compound; space group; case; theory; remark; result; measured
Mo2Pd5Ir; Amm2; -; PET-OMAD-S (machine-learned potential); -; K0 244 GPa; -
ordered Ga0.75Al0.25As0.25Sb0.75; Pmm2; -; DFT-HSE06; doubtful: it includes the strain energy of another functional's geometry; ΔEf -0.31 eV/atom; -
Nb2CSb MAX phase; P63/mmc; -; DFT-r2SCAN; -; "lattice parameter along the a axis 3.381 angstrom; cell length c 12.89 angstrom; density 8.318 g/cm^3; average nearest-neighbor distance ⟨dNN⟩ 2.400 angstrom"; a = 3.329, c = 13.21 Å (powder, X-ray diffraction)
ordered P2Se0.5S0.5; P-1; -; r2SCAN+D3(BJ); -; average electron effective mass 0.31 mₑ; -
SnWS2Se2; P-6m2; -; rVV10; -; frequency of the lowest Γ-point optical mode (negative values denote imaginary frequencies) -36.16 cm^-1; -
ordered Mg0.75Cd0.25O; P3m1; -; DFT-HSE06; -; calculated E_gap 2.49 eV; -
MgSnP2; I-42d; -; DFT-r2SCAN; -; "density 3.412 g/cm^3; average nearest-neighbor distance ⟨dNN⟩ 2.525 angstrom; lattice parameter along the a axis 5.893 angstrom; cell length c 11.49 angstrom; average bond length from Sn to its 4 closest atoms 2.519 angstrom"; -
Nb6InSn; Pm-3; uniaxial strain ε = -1% along [001]; OFR2; -; D(E) averaged from about 0.2 eV below to about 0.2 eV above EF 1.491 states/eV per atom; -